First-principles data

According to HSE12s, AgAuAl<sub>2</sub>O<sub>4</sub> (11-20) in #187 (4.3 Å thin film) has a computed smallest valence-to-conduction band gap at the same k-point of 1.833 eV. According to DFT (PBEsol), the (110) surface of GaAl2P3 in Cmc21 (7.6 Å film) has a computed smallest valence-to-conduction band gap at the same k-point of 1.844 eV. According to r2SCAN meta-GGA, YScAl<sub>2</sub>N<sub>4</sub> (11-20) in #160 (4.7 Å thin film) has a computed smallest valence-to-conduction band gap at the same k-point of 1.610 eV. According to HSE06 hybrid DFT, Cs<sub>2</sub>GeI<sub>4</sub> (100) in #139 (5.8 Å thin film) has a computed smallest valence-to-conduction band gap at the same k-point of 2.243 eV. At the HSE06 hybrid DFT level, In<sub>3</sub>Al<sub>2</sub>As<sub>3</sub>Sb<sub>2</sub> in #44 shows a computed smallest valence-to-conduction band gap at the same k-point of 0.844 eV. According to HSE06 hybrid DFT, Ca<sub>3</sub>InN<sub>3</sub> (0001) in #176 (5.0 Å thin film) has a computed smallest valence-to-conduction band gap at the same k-point of 1.928 eV. According to HSE06+D3, a sheet of AgBSe2 in P-1 (2 layers) has a computed smallest valence-to-conduction band gap at the same k-point of 2.312 eV and a hole eff. mass (directional harmonic avg.) of 1.635 mₑ. According to HSE06+D3, a two-dimensional structure of Sr<sub>2</sub>TeBr<sub>2</sub> in #166 (3-layer) (remark: doubtful: the cell may not be fully relaxed) has a computed smallest valence-to-conduction band gap at the same k-point of 4.096 eV. According to HSE12, Fr<sub>2</sub>PoCl<sub>4</sub>Br<sub>2</sub> (100) in #139 (7.7 Å thin film) has a computed smallest valence-to-conduction band gap at the same k-point of 4.521 eV. According to DFT-LDA, Ge<sub>3</sub>Si<sub>2</sub>C (100) in #119 (3.7-Å-thick slab passivated with hydrogen) has a computed smallest valence-to-conduction band gap at the same k-point of 0.883 eV. At the DFT-LDA level, a two-dimensional structure of InGaSTe in #164 (2-layer) (remark: doubtful: the gap is so narrow that the bands may be crossed or inverted) shows a computed smallest valence-to-conduction band gap at the same k-point of 0.019 eV. According to HSE06+D3, a two-dimensional structure of ZrSn<sub>3</sub>S<sub>7</sub>Se in #6 (1 ML) has a computed smallest valence-to-conduction band gap at the same k-point of 1.709 eV and a hole eff. mass (directional harmonic avg.) of 0.321 mₑ. According to HISS, Al<sub>3</sub>PAs<sub>2</sub> in #5 has a computed smallest valence-to-conduction band gap at the same k-point of 2.425 eV and a hole eff. mass (directional harmonic avg.) of 0.294 mₑ. According to HSE12, a two-dimensional structure of HfSe<sub>2</sub> in #166 (2-layer) has a computed smallest valence-to-conduction band gap at the same k-point of 2.525 eV. As measured, bulk HfSe2 (1T, P-3m1) has a smallest direct gap of 2.02 eV (reflectivity). At the HSEsol level, MgAs<sub>2</sub>O<sub>6</sub> (11-20) in #162 (7.2 Å thin film) shows a computed smallest valence-to-conduction band gap at the same k-point of 3.826 eV. At the HSE06 hybrid DFT level, a (010) slab of CaPb<sub>2</sub>Te<sub>3</sub> (about 10 Å thick, with strontium in place of the outermost calcium) shows a computed smallest valence-to-conduction band gap at the same k-point of 1.843 eV. At the rVV10 level, InAlSe<sub>3</sub> in #160 shows a computed smallest valence-to-conduction band gap at the same k-point of 0.656 eV. According to HSE06+D3, a sheet of HgNO3I in Pnma (1 layer) has a computed smallest valence-to-conduction band gap at the same k-point of 4.111 eV. At the r2SCAN meta-GGA level, a (100) slab of AgBS<sub>2</sub> (~13 Å thick, indexed on the ordered crystal's axes, outermost S replaced by O) shows a computed smallest valence-to-conduction band gap at the same k-point of 1.830 eV. At the DFT (PBEsol) level, CdZn<sub>2</sub>Te<sub>3</sub> (100) in #36 (6.6 Å thin film) shows a computed smallest valence-to-conduction band gap at the same k-point of 2.238 eV. According to r2SCAN meta-GGA, the (11-20) surface of LaSnSbO6 in P312 (8.0 Å film) has a computed smallest valence-to-conduction band gap at the same k-point of 2.802 eV. According to DFT (PBEsol), the (11-20) BeHgZn2S4 surface in No. 160 (d_slab = 5.6 Å) has a computed smallest valence-to-conduction band gap at the same k-point of 2.079 eV. According to HSEsol, KHBr<sub>2</sub> (11-20) in #194 (5.1 Å thin film) has a computed smallest valence-to-conduction band gap at the same k-point of 5.908 eV. At the HSE12s level, Hf2Ti2SnS10 in C2/m shows a computed smallest valence-to-conduction band gap at the same k-point of 1.594 eV and a hole eff. mass (directional harmonic avg.) of 0.750 mₑ. According to HISS, MgTi<sub>3</sub>O<sub>6</sub> (11-20) in #148 (10.3 Å thin film) has a computed smallest valence-to-conduction band gap at the same k-point of 1.989 eV. At the HSE06+D3 level, a sheet of SiBiTe3 in R-3 (2 layers) shows a computed smallest valence-to-conduction band gap at the same k-point of 1.814 eV and a hole eff. mass (directional harmonic avg.) of 0.623 mₑ. In the lab, bulk SiBiTe3 (R-3) shows a band gap of 0.25 eV (infrared absorption edge). According to HSE12, ordered PbS<sub>0.8</sub>Se<sub>0.2</sub> in #87 has a computed smallest valence-to-conduction band gap at the same k-point of 1.020 eV. According to r²SCAN+rVV10, KHO (010) in #14 (9.8 Å thin film) has a computed smallest valence-to-conduction band gap at the same k-point of 3.599 eV. At the HSE06 hybrid DFT level, Pb<sub>3</sub>Se<sub>2</sub>Te (110) in #10 (3.8 Å thin film) shows a computed smallest valence-to-conduction band gap at the same k-point of 0.807 eV. According to HSE12, RaPo (110) in #225 (12.9 Å thin film) has a computed smallest valence-to-conduction band gap at the same k-point of 1.679 eV. At the HSE06 hybrid DFT level, AgBO<sub>2</sub> (001) in #15 (3.8 Å thin film) shows a computed smallest valence-to-conduction band gap at the same k-point of 4.574 eV. At the HSE06 hybrid DFT level, Cs<sub>5</sub>HBr<sub>4</sub> (001) in #139 (17.6 Å thin film) shows a computed smallest valence-to-conduction band gap at the same k-point of 3.918 eV.